Li$_2$CuSb (F$\bar{4}$3m, no. 216) by r²SCAN → calculated energy gap 0.8 eV
ordered AlAs$_{0.5}$Sb$_{0.5}$ (P$\bar{4}$m2, no. 115), -1.5% uniaxial strain along [110] by WC → calculated energy gap 0.6 eV
NaCl-type strontium oxide, +0.75% uniaxial strain along [001] by SCAN → calculated energy gap 3.8 eV [observed: unstrained SrO (rock-salt, Fm-3m): band gap 5.9 eV]
B1 indium phosphide, +1% biaxial strain in the (110) plane, other dimensions held by TASK → calculated energy gap 0.0 eV [observed: unstrained InP (phase not stated): band gap 1.35 eV (direct, approximate)]
TiCr3Al2 (P4/mmm) by MS1 → calculated energy gap 0.0 eV
Ca6Pb2NF (Fm-3m) by LDA → calculated energy gap 0.0 eV
HfTa$_3$Cr$_8$ (P$\bar{4}$m2, no. 115) by PBEsol → calculated energy gap 0.0 eV
CsICl2 (R-3m) by HSE06 → calculated energy gap 3.6 eV
CaCd$_7$O$_8$ (P3m1, no. 156) by r2SCANh+SOC → calculated energy gap 1.3 eV
Cs$_2$CdO$_2$ (I4/mmm, no. 139) by M11 → calculated energy gap 7.8 eV
SrIr$_5$ (P6/mmm, no. 191) by HSE12 → calculated energy gap 0.0 eV
WSnS2Se2 (R3m) by r2SCAN+rVV10 → calculated energy gap 0.0 eV
fcc palladium, +0.75% biaxial strain in the (111) plane by TPSS → calculated energy gap 0.0 eV [observed: unstrained Pd (Fm-3m): band gap 0 eV (a metal, no gap)]
Cu$_2$GeS$_2$Te (Imm2, no. 44), +2% uniaxial strain along [010] by r2SCAN-L → calculated energy gap 0.2 eV
Hf$_2$WNi (P4/mmm, no. 123) by HSEsol → calculated energy gap 0.0 eV
Be$_2$Cd$_2$Se$_3$S (Cm, no. 8) by r²SCAN → calculated energy gap 2.0 eV
Mg$_2$NiN$_2$ (C2/m, no. 12) by PBEsol → calculated energy gap 0.0 eV
Nb$_6$Cr (C2/m, no. 12), -0.5% uniaxial strain along [100] by r2SCAN+rVV10 → calculated energy gap 0.0 eV
TaNiGe$_2$ (P4/mmm, no. 123) by mBEEF → calculated energy gap 0.0 eV
K$_2$Li$_2$PtO$_4$ (C2/m, no. 12), +1% uniaxial strain along [001] by DSH → calculated energy gap 4.8 eV
Ti$_4$CoP (I422, no. 97) by HSE06 → calculated energy gap 0.0 eV
Cu7Sn (Fm-3m) by HSE12 → calculated energy gap 0.0 eV
Mo2InGaO6 (Pm) by HSE12s (remark: doubtful) → calculated energy gap 0.9 eV
gamma-silicon nitride by MS0 → calculated energy gap 4.1 eV [observed: band gap 4.8 eV (c (cubic))]
ordered AlAs$_{0.25}$P$_{0.75}$ (P3m1, no. 156) by GW (G0W0@PBE) → calculated energy gap 2.4 eV
V$_4$WAl (P4/mmm, no. 123) by HISS → calculated energy gap 0.0 eV
wurtzite beryllium sulfide by GW (G0W0@r2SCAN) → calculated energy gap 5.3 eV [observed: BeS (F-43m): band gap 5.5 eV]
WS$_2$ (tungsten disulfide) (P6$_3$/mmc, no. 194), on the lattice of WSe2 by GW (G0W0@r2SCAN) → calculated energy gap 1.1 eV [observed: unstrained WS2 (2H, P63/mmc): band gap 1.35 eV]
PbHg3ZnS5 (R3m) by HSE12s+SOC → calculated energy gap 0.9 eV
pyrochlore scandium disilicate (Fd$\bar{3}$m, no. 227) by HSE06 → calculated energy gap 5.7 eV
La2CuBiS5 (Ima2) by HISS → calculated energy gap 2.7 eV
Sn$_3$TaC (Pm$\bar{3}$m, no. 221) by HSE06 → calculated energy gap 0.0 eV